Task: estimate the PBEsol+DMFT result for FeGa in #221 (at the lattice parameters of AgGa).
Answer: calculated energy gap 0.00 eV

Task: estimate the PBEsol result for CoAg3 in #221.
Answer: largest on-site spin moment 1.626 μ_B, isotropic Poisson ratio (VRH) 0.366, longitudinal sound velocity v_l (polycrystalline) 4.179 km/s, transverse sound velocity v_t of the polycrystalline aggregate 1.920 km/s and Debye temperature from elastic constants 259.6 K

Q: What does PBEsol give for Ba3Sn2Ge2 in Immm?
A: The average volume per atom is 33.2 Å³ per atom.

Q: What does PET-OMat-S (machine-learned potential) give for Y2Ni6AlTl3 in #12 (+2% (100) biaxial strain)?
A: The average volume per atom is 17.6 Å³ per atom.

Task: estimate the PBEsol result for Mn5ZnGa4 in #123 (+1.6% (001) biaxial strain).
Answer: magnetic moment per atom 1.23 μB/atom

Task: estimate the rev-vdW-DF2 result for HfGeO4 in Cmmm (-3.6% biaxial strain in the (100) plane).
Answer: median of the optical transition energies 9.367 eV, energy relative to the unstrained structure 52.91 meV per atom and average of the two in-plane principal stresses (tension taken as positive) -22.39 GPa

Task: estimate the TASK result for BaSr2MgAs2O in #107.
Answer: electron effective mass m* 0.36 m_e

Q: What does HSE12s give for CoIn2TiO6 in #146?
A: The largest on-site spin moment is 2.756 μ_B.

Q: What does PBEsol give for Ni3Sb2 in #72 (+1% (001) biaxial strain)?
A: The average volume per atom is 15.6 Å³ per atom.

Q: What does PBEsol give for Ba2AuN in #63 (+1% (001) biaxial strain)?
A: The average volume per atom is 26.2 Å³ per atom.

Q: What does PBEsol give for Si7C in #6 (biaxially strained by +3% in the (100) plane, cell otherwise fixed)?
A: The DOS near E_F (about ±0.2 eV) is 0.088 states/eV per atom, the energy relative to the unstrained structure is 23.49 meV per atom and the average of the two in-plane principal stresses (tension taken as positive) is 6.872 GPa.

Task: estimate the RS-DDH result for Sr3Al3Si2SbO14 in P321 (+0.75% biaxial strain in the (0001) plane).
Answer: calculated lowest direct bandgap 7.463 eV

Q: What does HSE06 give for Co6Al5Si in #65 (remark: doubtful)?
A: The average volume per atom is 11.2 Å³ per atom.

Task: estimate the MACE-MPA-0 (machine-learned potential) result for Al2FeCu2 in #139 (remark: without LO-TO splitting).
Answer: ω_max(Γ) 310 cm-1

Q: What does r2SCAN give for SrZn7O8 in #156 (at the lattice parameters of CaZn7O8)?
A: The harmonic average of the effective mass of holes over crystal directions is 0.782 m_e.

Task: estimate the r²SCAN+rVV10+SOC result for TiAu4 in #87 (-1% (001) biaxial strain).
Answer: average volume per atom 16.5 Å³ per atom

Q: What does r2SCAN give for wurtzite GaAs in #186 (-3% (11-20) biaxial strain)?
A: The average volume per atom is 21.8 Å³ per atom.
In the lab, unstrained GaAs (F-43m) shows a volume of 22.59 Å³/atom (diffraction).

Q: What does PET-OMat-S (machine-learned potential) give for HfZr6In in #38?
A: The average volume per atom is 22.9 Å³ per atom.

Q: What does HISS give for tetragonal U3Si (remark: doubtful: the average over energy may be far from the value at the Fermi level itself, and can even change the other way)?
A: The DOS near E_F (about ±0.2 eV) is 0.815 states/eV per atom.

Task: estimate the PBEsol result for Fe3PtNi4 in #12 (-3% (010) biaxial strain).
Answer: calculated energy gap 0.00 eV

Q: What does rVV10 give for U2NBiSe2 in #115?
A: The magnetic moment per atom is 0.89 μB/atom.

Task: estimate the r2SCAN result for Pb3Zn5S6Se2 in P3m1.
Answer: formation energy -0.72 eV per atom

Q: What does PBEsol give for Co3Pd2 in P4/mmm (remark: without LO-TO splitting)?
A: The ω_max(Γ) is 266 cm-1.

Q: What does r²SCAN-L give for Ga4Al3PAs6 in #160?
A: The harmonic average of the effective mass of holes over crystal directions is 0.199 m_e.